SOBr2 (No. 29) by r2SCAN+rVV10 shifted to the HSE06 gap → refractive index for 589 nm light polarised parallel to the a-axis 2.23, real part of the refractive index for E ∥ b at 589 nm 1.88, refractive index at 589 nm for light polarized along c 2.26
LaRhIn5 (No. 123) by r2SCAN (remark: metallic, and in good metals electrons carry most of the heat) → electronic thermal conductivity from the Wiedemann–Franz law at 300 K 52 W/(m K), B/G 1.76, speed of longitudinal sound waves 4.00 km s⁻¹, transverse speed of sound 2.27 km s⁻¹, mean acoustic wave velocity 2.53 km s⁻¹, Debye temperature T_D 260 K, lower limit of lattice thermal conductivity 0.57 W/(m K) [experimental value: Debye temperature = 245 K (calorimetric, specific heat)]
Sc4SbPTe2 (No. 10) by r2SCAN → Drude plasma frequency 3.16 eV, √⟨v_F²⟩ 4.23 ×10⁵ m/s, ρ·λ 21.9 ×10⁻¹⁶ Ω m², lowest free-carrier plasma energy 2.56 eV, max. plasma freq. 3.68 eV, product of resistivity and electron mean free path along the most favourable axis 16.4 ×10⁻¹⁶ Ω m²
Na3SnSi3O9F (C2/m) by r2SCAN → B/G 2.79, speed of longitudinal sound waves 5.77 km s⁻¹, transverse speed of sound 2.84 km s⁻¹, mean acoustic wave velocity 3.19 km s⁻¹, Debye temperature T_D 402 K, lower limit of lattice thermal conductivity 1.1 W/(m K)
CuAlP2Se6 (No. 146) by r2SCAN+rVV10 → energy spacing of the two uppermost valence bands 0.00 eV
WRh2 (No. 62) by r2SCAN → average interband ε₂ between 800 and 2500 nm 57
Ca2Cu4AuGe3 (P-4m2) by r2SCAN → bandwidth of hyperbolic dispersion 0.00 eV, average interband ε₂ between 800 and 2500 nm 36
TlMnSnBr5 (No. 15) by r2SCAN+U+rVV10 → V_zz at the Tl nucleus 13.6 ×10²¹ V/m², quadrupole asymmetry parameter for thallium 0.18, V_zz at the Mn nucleus -1.78 ×10²¹ V/m², quadrupole asymmetry parameter for manganese 0.53, magnitude of the Mn quadrupole coupling constant 14.2 MHz, highest NQR transition frequency for Mn 4.06 MHz
Ce2SiCl2 (R-3m) by r2SCAN+rVV10 → Ce 5d electron count per atom (filled states) 1.8, occupied Ce 5d band centre relative to the VBM -2.76 eV, Ce 4f electron count per atom (filled states) 1.2, occupied Ce 4f band centre relative to the VBM -0.12 eV, Si 3p electron count per atom (filled states) 3.1, occupied Si 3p band centre relative to the VBM -1.07 eV
WPd6Ga (P4/mmm) by r2SCAN → mean Bader effective charge Q_B of W 1.13 e, mean Bader effective charge Q_B of Pd -0.29 e, mean Bader effective charge Q_B of Ga 0.61 e
La8SiBi3Te4 (No. 166) by r2SCAN+rVV10 → modulus of rigidity 31.2 GPa, E 79.2 GPa, Poisson's ratio 0.27, volumetric mass density 6.86 g/cm³, bulk modulus B 56.7 GPa, universal elastic anisotropy index 2.0
Ba2GaZrTe5 (No. 36) by r2SCAN+rVV10 → mean Bader basin volume V_Bader of Ba 28.1 Å3, mean Bader basin volume V_Bader of Ga 18.3 Å3, mean Bader basin volume V_Bader of Zr 16.9 Å3, mean Bader basin volume V_Bader of Te 43.2 Å3
TlCeHgTe3 (No. 63) by r2SCAN+rVV10 → mean atomic volume 33.8 A^3/atom
La3Sb2Se (Immm) by r2SCAN+rVV10 → Im ε_inter at ħω = 0.5 eV 2.9, Im ε_inter at ħω = 0.75 eV 0.70, Im ε_inter at ħω = 1 eV 0.33, Im ε_inter at ħω = 1.25 eV 0.34, Im ε_inter at ħω = 1.5 eV 2.8, Im ε_inter at ħω = 2 eV 7.1
NaPbMnO4 (No. 74) by r2SCAN+U shifted to the HSE06 gap → refractive index for 589 nm light polarised parallel to the a-axis 2.28, real part of the refractive index for E ∥ b at 589 nm 2.22, refractive index at 589 nm for light polarized along c 2.06
LaYAu (No. 38) by r2SCAN → unscreened Drude plasma energy 2.63 eV, lowest plasmon energy 11.73 eV, plasmonic figure of merit −ε′/ε″ at 633 nm 0.30, solar absorptance α_s (opaque) 42 %, light transmittance τ_v of a 10 nm layer 29 %, bandwidth of hyperbolic dispersion 0.00 eV
La2Pd4CuP3 (No. 115) by r2SCAN → partial DOS of La 5d states at E_F per eV and La atom 0.41, partial DOS of La 4f states at E_F per eV and La atom 0.083, partial DOS of Pd 4d states at E_F per eV and Pd atom 0.26, partial DOS of Cu 3d states at E_F per eV and Cu atom 0.090, partial DOS of P 3p states at E_F per eV and P atom 0.35
Sc2MgPd4Ga (R-3m) by r2SCAN → mean Bader basin volume V_Bader of Sc 10.2 Å3, mean Bader basin volume V_Bader of Mg 5.7 Å3, mean Bader basin volume V_Bader of Pd 22.5 Å3, mean Bader basin volume V_Bader of Ga 14.8 Å3
BiHgCl3 (No. 2) by r2SCAN+rVV10 → V_zz at the Bi nucleus -72.2 ×10²¹ V/m², quadrupole asymmetry parameter for bismuth 0.12, magnitude of the Bi quadrupole coupling constant 737 MHz, highest NQR transition frequency for Bi 123 MHz
C12H9GdN2O8 (No. 9) by r2SCAN+rVV10 shifted to the HSE06 gap → RI (long-wavelength limit) 1.87, ion-clamped dielectric constant 3.48, n at 589 nm 1.97, optical birefringence (λ → ∞) 0.432, 589 nm birefringence 0.559, Abbe number V_d 8.8
Pb2InBr5 (No. 14) by r2SCAN shifted to the HSE06 gap with spin–orbit coupling → refractive index at 589 nm for light polarized along c 2.66, real part of the refractive index for E ∥ b at 589 nm 2.67, refractive index for 589 nm light polarised parallel to the a-axis 2.75
K2NaIrF6 (Fm-3m) by HSE06 → calculated E_g 4.64 eV
ZrAuGa (No. 216) by HSE06 → calculated E_g 0.91 eV
Sc2Mn5B4 (No. 69) by r2SCAN → magnitude of the B quadrupole coupling constant 1.12 MHz, highest NQR transition frequency for B 0.629 MHz